Simulation summary

Q: What does DFT-r2SCAN give for Mg2Cd2S3Se (space group Pmm2, no. 25) (under 3 GPa pressure)?
A: The mean atomic volume is 23.7 Å^3/atom.

Q: What does HISS give for Au2In7Sn (space group P1)?
A: The calculated E_gap is 0.00 eV.

Q: What does vdW-DF-cx give for lautite (CuAsS)?
A: The DOS within ~0.4 eV of E_F is 0.097 states/eV per atom.

Task: estimate the DFT-r2SCAN result for NaHS (sodium hydrosulfide) (space group Cmcm, no. 63).
Answer: mean atomic volume 16.7 Å^3/atom

Q: What does HISS+SOC give for Hf3SnCGe3 (space group P3m1, no. 156)?
A: The DOS within ~0.2 eV of E_F is 0.067 states/eV per atom.

Q: What does DFT-HSE06 give for Au2Pt3 (space group P-3m1, no. 164) ((11-20) plane strained biaxially by +2%)?
A: The DOS within ~0.2 eV of E_F is 0.608 states/eV per atom, the strain energy is 11.74 meV per atom and the direction-averaged in-plane stress σ_ip (positive for tension) is 6.065 GPa.

Q: What does PBEsol+DMFT give for V6N (space group P-31m)?
A: The largest persistent d-electron local moment in the paramagnet is 0.298 μ_B, the max. d-shell μ_inst is 1.913 μ_B and the quasiparticle mass enhancement factor m*/m_b is 1.386.

Q: What does vdW-DF2 give for MoMg3N4 (space group Pmn2_1, no. 31)?
A: The calculated direct band gap is 2.838 eV.

Task: estimate the PBEsol+D3(BJ) result for K6OSI2 (space group Fm-3m, no. 225).
Answer: E_form -1.62 eV atom⁻¹

Q: What does rVV10 give for GeV2S4Se2 (space group P-3m1, no. 164)?
A: The softest optical mode frequency at q = 0 (negative if unstable) is 25.09 cm⁻¹.

Task: estimate the DFT-PBEsol result for ZnInGe3 (space group Cm).
Answer: bulk modulus K 64 GPa

Task: estimate the DFT-HSE06 result for Cd2Y (space group P6/mmm, no. 191).
Answer: mean atomic volume 24.7 Å^3/atom
In the lab, Cd2Y (P-3m1) shows a volume of 24.09 Å³/atom (diffraction).

Q: What does DFT (LDA) give for NiV (space group P2_1/m, no. 11) (uniaxially strained by -0.8% along [010])?
A: The mean atomic volume is 11.1 Å^3/atom.

Task: estimate the DFT-r2SCAN result for CuRuTi2 (space group Fm-3m, no. 225).
Answer: softest optical mode frequency at q = 0 (negative if unstable) 144.2 cm⁻¹, electron-phonon coupling parameter 0.355 and conduction-electron mean free path at 300 K 4.129 nm

Q: What does DFT-HSE06 give for ZnTi6As2 (space group P-62m, no. 189)?
A: The calculated E_gap is 0.00 eV.

Q: What does vdW-DF3-opt1 give for OsSc2In3 (space group P4/mmm, no. 123)?
A: The E_form is -0.33 eV atom⁻¹.

Q: What does DFT-PBEsol give for Tl2HfBr6 (space group C2/m)?
A: The calculated E_gap is 2.83 eV.

Q: What does DFT-PBEsol give for GaRuMg2 (space group Imm2, no. 44)?
A: The bulk modulus K is 87 GPa.

Q: What does vdW-DF3-opt1 give for RhHfLiSi (space group F-43m, no. 216)?
A: The mean atomic volume is 14.3 Å^3/atom.

Task: estimate the DFT-PBEsol result for Ag3Ti (space group I4/mmm, no. 139).
Answer: mean atomic volume 16.5 Å^3/atom

Q: What does DFT-r2SCAN give for Mo2RhCu (space group Pmmm)?
A: The density is 10.60 g/cm^3, the ⟨d_NN⟩ is 2.618 Å, the length of lattice vector a is 2.682 Å, the unit-cell edge length b is 3.969 Å, the unit-cell parameter c is 5.273 Å and the average Cu-site bond length (12 nearest neighbors) is 2.703 Å.

Task: estimate the DFT-HSE06 result for BiYNa2Te4 (space group P2/m, no. 10) ((100) plane strained biaxially by +1%).
Answer: calculated E_gap 1.83 eV

Task: estimate the N12-SX result for B2 GaCo ((111) plane strained biaxially by +1%).
Answer: calculated E_gap 0.00 eV

Task: estimate the DFT-r2SCAN result for Al2In3AsSb4 (space group R3m, no. 160).
Answer: density 5.072 g/cm^3, ⟨d_NN⟩ 2.672 Å, length of lattice vector a 4.465 Å, unit-cell parameter c 54.64 Å and average As-site bond length (4 nearest neighbors) 2.644 Å

Task: estimate the DFT-PBEsol result for Zn2NaKP2 (space group P4mm, no. 99) (remark: doubtful).
Answer: static ε_r 16.3

Q: What does DFT-HSE06 give for Nb8AsP7 (space group Cmm2)?
A: The bulk modulus K is 206 GPa.

Task: estimate the optB88-vdW result for Mn3Fe5 (space group R32) (remark: doubtful: it includes the strain energy of another functional's geometry).
Answer: E_form 0.36 eV atom⁻¹

Q: What does DFT-HSE06 give for Nb3Ta2TiN6 (space group P3m1, no. 156) (remark: doubtful: it includes the strain energy of another functional's geometry)?
A: The E_form is -1.32 eV atom⁻¹.

Q: What does vdW-DF3-opt1 give for RhGeO4 (space group Cmmm) (-1% uniaxial strain along [010])?
A: The mean atomic volume is 9.9 Å^3/atom.

Task: estimate the DFT-r2SCAN result for Cd3Be2STe4 (space group Imm2, no. 44) (under 2 GPa pressure).
Answer: softest optical mode frequency at q = 0 (negative if unstable) 27.53 cm⁻¹, mean clamped-ion dielectric constant 7.237 and direction-averaged n(0) 2.690

Q: What does DFT-r2SCAN give for GeO2 (germanium dioxide) (space group Ima2, no. 46) (uniaxially strained by -2% along [100])?
A: The calculated E_gap is 4.47 eV.
Measurements on unstrained GeO2 (rutile, P42/mnm) find a band gap of 4.6 eV (single crystal, spectroscopic ellipsometry).

Q: What does HSEsol give for MgSiPAs (space group I2_12_12_1, no. 24)?
A: The calculated direct band gap is 1.813 eV.